Simulation summary

Calculations on zinc-blende AlP (under 4 GPa pressure) with HSE06 hybrid DFT yield a computed band gap of 2.3 eV. In experiments on AlP (zincblende, F-43m) at ambient pressure, the band gap is 2.43 eV (300 K, indirect).

Calculations on rock-salt MgS (Fm-3m) with PET-OMAD-S (machine-learned potential) (remark: without LO-TO splitting) yield a top optical phonon of 250 cm⁻¹. When MgS (Fm-3m) is measured, the highest zone-centre phonon is 240 cm⁻¹ (infrared spectroscopy).